VHf2C3 (001) (space group I4/mmm), 13.3-Å-thick slab | HSE06 | density of states within about 0.2 eV of the Fermi level: 0.205 states/eV per atom
InPdZr6 (space group Pm-3), point defect Zn_In, 1/4 substitution | PBEsol+DMFT | largest lasting moment of a d shell in the paramagnet: 0.016 μB | largest instantaneous moment of a d shell: 0.831 μB
TiNbMo4 (space group Cmmm), (010) surface, 14.3 Å film | HSE06 (remark: doubtful: it includes the strain energy of another functional's geometry) | surface energy: 4.32 J/m²
D019 Ir3W, point defect Al_W, 1/6 substitution | r²SCAN | substitution energy: -1.04 eV
Nb2PtGa3 (space group P63/mmc), neutral Nb vacancy, 36-atom cell | LDA | density of states within about 0.4 eV of the Fermi level: 0.454 states/eV per atom
IrTi2Si2 (space group P4/mbm), point defect Au_Ir, 1/8 substitution | PBEsol | density of states within about 0.4 eV of the Fermi level: 0.540 states/eV per atom
CuAgSr, (11-20) slab, t ≈ 11 Å, outermost Ag atoms replaced with Cd | PBEsol | work function: 3.43 eV
WBa2O5 (space group Pnma), point defect Pt_W, 1/4 substitution | r2SCAN+rVV10 | net spin moment of the cell: 2 μB | largest spin moment on one atom: 0.645 μB
RhIr2 (0001) (space group P-3m1), 13.2-Å-thick slab | TM | density of states within about 0.2 eV of the Fermi level: 1.264 states/eV per atom
rock-salt ScS (space group Fm-3m) | LDA | volume: 16.5 Å³ per atom [experiment: volume 17.23 Å³/atom (diffraction)]
Zn3S2Te (space group P3m1) | r²SCAN | lattice constant a: 3.988 Å | lattice constant c: 9.772 Å
HfZr4Zn5 (space group P4/mmm) | r²SCAN | lattice constant a: 3.311 Å | lattice constant c: 16.61 Å | density: 7.937 g/cm³ | mean distance to the nearest neighbour: 2.864 Å | mean distance from Zr to its 8 nearest neighbours: 2.879 Å
MoNbTa2Se8 (space group Imm2) | HSE06 | density of states within about 0.4 eV of the Fermi level: 0.455 states/eV per atom
GaAl2P2Sb (space group Cm) | HSE12s+SOC | mean electron mass: 0.34 electron masses
Mn5Al8 (space group R3m), V substituting for Mn (next to 8 Al and 4 Mn), 1 in 10 | PBEsol | density of states within about 0.4 eV of the Fermi level: 0.742 states/eV per atom | spin polarisation near the Fermi level: -7.68 % | net spin moment of the cell: 3.047 μB | largest spin moment on one atom: 1.389 μB
Ni3IrY2As4 (space group P-4m2), neutral point defect As_Ni (4-fold site), 30-atom simulation cell, with respect to the elemental phases | PBEsol | defect formation energy: 1.29 eV